Calculated properties

r²SCAN run on AuIn2 [Fm-3m], +1.6% biaxial strain in the (001) plane finished: density of states within about 0.2 eV of the Fermi level = 0.335 states/eV per atom, mean Fermi velocity = 11.95 10⁵ m/s, energy relative to the unstrained cell = 1.941 meV/atom, mean in-plane stress, positive in tension = 1.196 GPa
LDA run on AuCu3-type In3Y [Pm-3m], +0.5% biaxial strain in the (001) plane finished: density of states within about 0.2 eV of the Fermi level = 0.438 states/eV per atom, mean Fermi velocity = 7.184 10⁵ m/s, energy relative to the unstrained cell = 0.495 meV/atom, mean in-plane stress, positive in tension = 0.724 GPa
PBE run on LaCu2 [P6/mmm], +2.4% uniaxial strain along [0001], other dimensions held finished: density of states within about 0.2 eV of the Fermi level = 0.609 states/eV per atom, mean Fermi velocity = 5.418 10⁵ m/s, energy relative to the unstrained cell = 3.264 meV/atom, uniaxial stress, positive in tension = 2.008 GPa
r²SCAN run on TaRuCo2 [P4/mmm] finished: density of states within about 0.2 eV of the Fermi level = 0.898 states/eV per atom, mean Fermi velocity = 3.437 10⁵ m/s
r²SCAN run on B2 nickel monoaluminide [Pm-3m] finished: density of states within about 0.2 eV of the Fermi level = 0.401 states/eV per atom, mean Fermi velocity = 7.414 10⁵ m/s
PBEsol run on TiRhRuTa [P4mm] finished: density of states within about 0.2 eV of the Fermi level = 0.799 states/eV per atom, mean Fermi velocity = 3.769 10⁵ m/s, shear modulus (Hill average) = 87.56 GPa, Young's modulus (Hill average) = 234.6 GPa, elastic constant C11 = 404.4 GPa, elastic constant C12 = 154.7 GPa
r²SCAN run on Ga2Pd2La [I4/mmm] finished: density of states within about 0.2 eV of the Fermi level = 0.749 states/eV per atom
r²SCAN run on NaCl-type indium(II) telluride, at 3 GPa finished: density of states within about 0.2 eV of the Fermi level = 0.449 states/eV per atom, mean Fermi velocity = 10.05 10⁵ m/s
r²SCAN run on α-diplatinum silicide, at 2.5 GPa finished: density of states within about 0.2 eV of the Fermi level = 0.239 states/eV per atom, mean Fermi velocity = 11.02 10⁵ m/s
r2SCAN+D3(BJ) run on Ag2CuIn [P-6m2] finished: density of states within about 0.2 eV of the Fermi level = 0.246 states/eV per atom, mean Fermi velocity = 11.15 10⁵ m/s
WC run on TaVC2 [P-6m2], on the lattice of TaNbC2 finished: density of states within about 0.2 eV of the Fermi level = 0.812 states/eV per atom, mean Fermi velocity = 2.661 10⁵ m/s, spin polarisation near the Fermi level = 3.79 %, largest spin moment on one atom = 0.613 μB
PBEsol run on β-tin germanium [I41/amd] finished: density of states within about 0.2 eV of the Fermi level = 0.385 states/eV per atom, mean Fermi velocity = 13.74 10⁵ m/s, shear modulus (Hill average) = 41.79 GPa, Young's modulus (Hill average) = 106.7 GPa, energy relative to the lonsdaleite structure = 150.0 meV/atom, Poisson's ratio (Hill average) = 0.277 [experiment: Ge (Fd-3m): shear modulus 55.3 GPa, Young's modulus 128 GPa, Poisson's ratio 0.27 (298 K)]
PBEsol run on fcc vanadium dihydride finished: density of states within about 0.2 eV of the Fermi level = 0.453 states/eV per atom, mean Fermi velocity = 3.555 10⁵ m/s, Drude plasma energy (mean over directions) = 5.169 eV, resistivity times mean free path, ρλ (mean over directions) = 7.051 10⁻¹⁶ Ω m²
r²SCAN run on SnPdMgAg [F-43m], on the lattice of LiMgPdSn finished: density of states within about 0.2 eV of the Fermi level = 0.228 states/eV per atom, mean Fermi velocity = 12.08 10⁵ m/s
LDA (VWN) run on beta1-Cu3Al [Fm-3m], +0.8% biaxial strain in the (001) plane finished: density of states within about 0.2 eV of the Fermi level = 0.263 states/eV per atom, mean Fermi velocity = 11.93 10⁵ m/s
LDA run on ZrVB2 [P4/mmm] finished: density of states within about 0.2 eV of the Fermi level = 0.374 states/eV per atom, mean Fermi velocity = 6.211 10⁵ m/s